First-principles data

We ran DFT-r2SCAN on Au4AgIn2Sn intermetallic (Pmm2, No. 25) and found that its lattice parameter along the a axis is 3.605 Å, its cell length b is 4.317 Å, its c is 10.66 Å, its mass per unit volume is 12.46 g/cm3, its nearest-neighbor distance averaged over all atoms is 2.804 Å and its shortest bond length from Ag to its first coordination sphere is 2.841 Å.
We ran DFT-PBEsol on BaPbHfZrO6 (Pmmm) (-1.5% biaxial strain in the (001) plane) and found that its lattice parameter along the a axis is 4.090 Å, its cell length b is 5.937 Å, its c is 5.782 Å, its mass per unit volume is 8.400 g/cm3, its nearest-neighbor distance averaged over all atoms is 2.222 Å and its shortest bond length from Pb to its first coordination sphere is 2.891 Å.
When AuGa2 (Fm-3m) is calculated with DFT-PBE, the lattice parameter along the a axis is 6.204 Å, the mass per unit volume is 9.357 g/cm3 and the nearest-neighbor distance averaged over all atoms is 2.686 Å. Experiment gives it a = 6.095 Å (cubic).
When ordered PbS0.2Te0.8 (I4/mmm, No. 139) is calculated with DFT-PBE, the lattice parameter along the a axis is 4.583 Å, the c is 32.26 Å, the mass per unit volume is 7.736 g/cm3 and the nearest-neighbor distance averaged over all atoms is 3.154 Å.
We ran PBE+D3(BJ) on Sb4O4SeTe (C2/m) and found that its lattice parameter along the a axis is 12.46 Å, its cell length b is 3.818 Å, its c is 7.693 Å, its mass per unit volume is 7.166 g/cm3 and its interaxial angle β in the conventional cell is 106.4 deg.
We ran DFT-PBEsol on W3Cu2Al4 intermetallic (C222, No. 21) and found that its lattice parameter along the a axis is 4.742 Å, its cell length b is 8.063 Å, its c is 6.775 Å, its mass per unit volume is 10.08 g/cm3 and its nearest-neighbor distance averaged over all atoms is 2.588 Å.
When demicheleite-(Br) (BiSBr) (Pnma, No. 62) (+1% equibiaxial strain in (010)) is calculated with PBE+D3(BJ), the lattice parameter along the a axis is 8.236 Å, the cell length b is 4.032 Å, the c is 9.806 Å, the mass per unit volume is 6.546 g/cm3, the nearest-neighbor distance averaged over all atoms is 2.767 Å and the shortest bond length from Bi to its first coordination sphere is 2.630 Å. Measurements on BiSBr (Pnma) find a = 8.02, b = 4.01, c = 9.7 Å (diffraction, on the paper's own axes). Measurements on unstrained BiSBr (Pnma) find a density of 6.83 g/cm³ (298 K, X-ray).
We ran DFT-PBE on ZnZr2NiIn intermetallic (Cmmm, No. 65) and found that its lattice parameter along the a axis is 10.27 Å, its cell length b is 10.39 Å, its c is 3.457 Å, its mass per unit volume is 7.586 g/cm3, its nearest-neighbor distance averaged over all atoms is 2.636 Å and its shortest bond length from Zr to its first coordination sphere is 2.600 Å.
When strontium manganese vanadium fluoride (Sr2Mn2VF12) (P-1, No. 2) is calculated with PBE+U, the lattice parameter along the a axis is 6.111 Å, the cell length b is 6.599 Å and the c is 6.771 Å.
When Dy2O2Te (I4/mmm, No. 139) is calculated with DFT-PBE, the lattice parameter along the a axis is 3.951 Å, the c is 12.69 Å, the mass per unit volume is 8.123 g/cm3 and the nearest-neighbor distance averaged over all atoms is 2.502 Å. When it is measured, a = 3.921, c = 12.39 Å (powder X-ray diffraction).
We ran DFT-PBEsol on Hf2Zr2CN3 (Imm2, No. 44) (-1% equibiaxial strain in (010)) and found that its lattice parameter along the a axis is 4.502 Å, its cell length b is 4.567 Å, its c is 9.033 Å, its mass per unit volume is 10.61 g/cm3, its nearest-neighbor distance averaged over all atoms is 2.231 Å and its shortest bond length from C to its first coordination sphere is 2.208 Å.
When ordered In0.25Ga0.75Sb (R3m, No. 160) is calculated with DFT-PBE, the lattice parameter along the a axis is 4.473 Å, the c is 43.81 Å, the mass per unit volume is 5.322 g/cm3 and the nearest-neighbor distance averaged over all atoms is 2.709 Å.
We ran DFT-PBEsol on Mo3Ru3Co intermetallic (R3m, No. 160) (+1.5% equibiaxial strain in (0001)) and found that its lattice parameter along the a axis is 2.740 Å, its c is 45.58 Å, its mass per unit volume is 10.93 g/cm3, its nearest-neighbor distance averaged over all atoms is 2.660 Å, its shortest bond length from Mo to its first coordination sphere is 2.622 Å and its longest center-to-vertex distance in the Mo coordination polyhedron is 2.760 Å.
We ran DFT-PBE on a freestanding sheet of HfZrS2Se2 and found that its lattice parameter along the a axis is 3.736 Å, its cell length b is 6.454 Å, its nearest-neighbor distance averaged over all atoms is 2.604 Å, its vertical distance between the top and bottom atoms is 3.240 Å, its shortest bond length from Zr to its first coordination sphere is 2.580 Å and its longest center-to-vertex distance in the Zr coordination polyhedron is 2.707 Å.
When barium lanthanum ruthenium oxide (Ba2LaRuO6) (R-3, No. 148) (at 5 gigapascals) is calculated with DFT-PBE, the lattice parameter along the a axis is 6.059 Å, the c is 14.58 Å, the mass per unit volume is 6.564 g/cm3, the nearest-neighbor distance averaged over all atoms is 2.158 Å, the shortest bond length from O to its first coordination sphere is 1.961 Å and the longest center-to-vertex distance in the O coordination polyhedron is 1.961 Å.
When MoCrO3S3 (Pm, No. 6) (at 1.5 gigapascals) is calculated with PBE+D3(BJ), the lattice parameter along the a axis is 5.138 Å, the cell length b is 5.949 Å, the c is 5.357 Å, the mass per unit volume is 3.271 g/cm3, the nearest-neighbor distance averaged over all atoms is 1.856 Å and the shortest bond length from S to its first coordination sphere is 2.003 Å.
We ran DFT-r2SCAN on yttrium scandium indium nitride (Y3ScIn2N6) (Pmmm, No. 47) (+2% equibiaxial strain in (001)) and found that its lattice parameter along the a axis is 3.447 Å, its cell length b is 4.852 Å, its c is 10.02 Å, its mass per unit volume is 6.196 g/cm3, its nearest-neighbor distance averaged over all atoms is 2.388 Å and its shortest bond length from N to its first coordination sphere is 2.332 Å.
We ran DFT-PBEsol on alpha-LaB3O6 and found that its lattice parameter along the a axis is 9.883 Å, its cell length b is 8.146 Å, its c is 6.457 Å, its mass per unit volume is 4.260 g/cm3, its nearest-neighbor distance averaged over all atoms is 1.482 Å and its interaxial angle β in the conventional cell is 126.7 deg. When it is measured, b = 8.165 Å (single crystal, single-crystal X-ray diffraction, on the paper's own axes) and the density is 4.219 g/cm³ (single crystal, calculated from X-ray cell).
When T′-La2PdO4 (I4/mmm) (at 8 GPa) is calculated with DFT-r2SCAN, the lattice parameter along the a axis is 4.015 Å, the c is 12.22 Å, the mass per unit volume is 7.560 g/cm3, the nearest-neighbor distance averaged over all atoms is 2.205 Å, the shortest bond length from La to its first coordination sphere is 2.353 Å and the longest center-to-vertex distance in the La coordination polyhedron is 2.353 Å. Measurements on La2PdO4 (I4/mmm) at ambient pressure find a = 4.055, c = 12.62 Å (powder) and a density of 7.177 g/cm³ (powder, X-ray).
We ran DFT-PBE on ordered Ga0.4Al0.6As (I-4m2, No. 119) (+1.6% equibiaxial strain in (001)) and found that its lattice parameter along the a axis is 4.128 Å, its c is 28.20 Å, its mass per unit volume is 4.111 g/cm3, its nearest-neighbor distance averaged over all atoms is 2.497 Å, its shortest bond length from Ga to its first coordination sphere is 2.507 Å and its longest center-to-vertex distance in the Ga coordination polyhedron is 2.507 Å.
We ran DFT-PBEsol on MgHg3ZnTe5 (Imm2) (-0.75% biaxial strain in the (100) plane) and found that its lattice parameter along the a axis is 4.574 Å, its cell length b is 4.510 Å, its c is 31.68 Å, its mass per unit volume is 6.756 g/cm3, its nearest-neighbor distance averaged over all atoms is 2.750 Å and its shortest bond length from Zn to its first coordination sphere is 2.655 Å.
We ran rev-vdW-DF2 on In2B3P5 (Fmm2, No. 42) (at 0.5 gigapascals) and found that its lattice parameter along the a axis is 6.687 Å, its cell length b is 17.96 Å, its c is 6.272 Å, its mass per unit volume is 3.677 g/cm3, its nearest-neighbor distance averaged over all atoms is 1.982 Å and its first-shell ⟨d⟩ at the P site is 1.900 Å.
When Ta2Mo2O11 (R-3m) (at 4 GPa) is calculated with PBE+D3(BJ), the lattice parameter along the a axis is 5.678 Å, the c is 22.81 Å, the mass per unit volume is 5.707 g/cm3, the nearest-neighbor distance averaged over all atoms is 1.805 Å, the shortest bond length from O to its first coordination sphere is 1.705 Å and the longest center-to-vertex distance in the O coordination polyhedron is 1.906 Å. Measurements on Ta2Mo2O11 (R-3m) at ambient pressure find a = 5.625, c = 25.151 Å (296 K, powder X-ray diffraction).
We ran r2SCAN+D3(BJ) on trigonal Se (P3_221, No. 154) (-1.5% [11-20] uniaxial strain) (remark: doubtful) and found that its lattice parameter along the a axis is 4.323 Å. In the lab, unstrained Se (trigonal (A8), P3121) shows a = 4.364, c = 4.959 Å.